DFT results

orthorhombic Li3FeN2 (No. 72), +3.6% shear deformation between [001] and [100] / rSCAN / net magnetic moment 0.39 μB per atom
tetragonal Ba2ZrSnO6 (No. 123), +2.4% (110) biaxial strain, out-of-plane dimension fixed / GGA-PBEsol / mean distance to the nearest neighbour 2.270 Å / shortest distance from Zr to its first shell of neighbours 2.080 Å / longest distance from Zr to its first shell of neighbours 2.136 Å
vacancy-ordered double perovskite Cs2PdBr6 / PET-MAD-S 1.6+D3(BJ) (machine-learned potential) (remark: without LO-TO splitting) / highest zone-center phonon frequency 252 cm⁻¹ [experiment: highest zone-centre phonon 255 cm⁻¹ (powder, far-infrared ATR peak)]
cubic KYSn2O6 (No. 225) / SCAN / volume 13.0 Å³ per atom